DFT results

## Mo3WTeS7 (Pm, No. 6)
PBE+D3(BJ) results
average distance d_avg from Te to the 3 nearest atoms: 2.812 angstrom
average distance d_avg from S to the 3 nearest atoms: 2.426 angstrom

## Mo2WSi6(0 0 1) slab (Immm, No. 71), 9.6 Å thick film
MACE-MPA-0 (machine-learned potential) results
surface energy σ: 2.66 J/m^2

## FeB-type MnB(0 0 1) slab, 8.1 Å thick film
r2SCAN results
remark: doubtful
work function: 4.63 eV

## orthorhombic Co2Si
r2SCAN results
net spin moment: 0.51 Bohr magnetons per atom

## Sn2Zr2SSe7 (Cm, No. 8)
LDA results
calculated band gap: 0.00 eV

## AlGa2P3(11-20) slab (P3m1, No. 156), 3.9 Å thick film
HSE06@PBE results
calculated band gap: 2.70 eV

## NbTaO5 (C2/m, No. 12)
PBEsol results
enthalpy of formation: -2.78 eV/atom

## ordered W0.5Mo0.5O3 (Pm, No. 6), substitutional tantalum impurity at the tungsten site (TaW), site fraction 1/4
HSE06 results
calculated HOMO-LUMO gap: 1.857 eV
total spin magnetic moment of the cell: 1 μ_B
maximum atom-resolved spin moment: 0.671 μ_B

## Tl2ClBr (R-3m), (11-20) surface, 9.1 Å film
PBE results
electron affinity χ: 2.52 eV

## alpha-Al2O3
r2SCAN+rVV10 results
elastic stiffness constant C44: 152.9 GPa
Poisson's ratio (Voigt–Reuss–Hill average): 0.235
isotropic aggregate VP: 10.97 km/s
transverse acoustic velocity vT in polycrystalline form: 6.456 km/s
Debye temperature from elastic constants: 1046 K
experiment: C44 147 GPa (sapphire, single crystal), Poisson's ratio 0.25 (dense ceramic), longitudinal speed of sound 11.1 km/s (sapphire, single crystal), transverse speed of sound 6.373 km/s (polycrystal, Lucalox), Debye temperature 980 K (sapphire, single crystal, approximate value)

## GaSe (P-6m2, No. 187), nanosheet, 3-layer slab
HSE06@PBE results
calculated minimum direct energy gap: 1.977 eV
experiment: bulk GaSe (2H epsilon layered hexagonal, P-6m2): smallest direct gap 2.02 eV (300 K, optical absorption)

## GeSe2 (P-3m1, No. 164), nanosheet, 4-layer slab
rev-vdW-DF2 results
mean nearest-neighbour distance: 2.587 angstrom
vertical distance between the top and bottom atoms: 21.35 angstrom
average interlayer spacing: 6.099 angstrom

## B2 RuTi(1 1 0) slab (Pm-3m, No. 221), 10.9 Å thick film
r2SCAN results
work function: 4.57 eV

## ordered Sn0.25Si0.25Ge0.5 (P-4m2, No. 115)
r2SCAN results
modulus of rigidity (Hill average): 46.90 GPa
E_VRH: 114.1 GPa
mixing energy relative to SnGe and SiGe in the F-43m structure: 49.53 meV/atom

## B6As (R-3m), C substituting for B (next to 1 As and 5 B), 8.33% C
MS2 results
calculated largest eigenvalue gap in the neighborhood of the Fermi level: 2.761 eV
calculated HOMO-LUMO gap: 0.000 eV
experiment: undoped B6As (R-3m): band gap 3.2 eV

## alpha-quartz GeO2(0001) slab (P3_221, No. 154), 11.3 Å thick film
PBEsol results
remark: doubtful: it includes the strain energy of another functional's geometry
surface energy σ: 1.02 J/m^2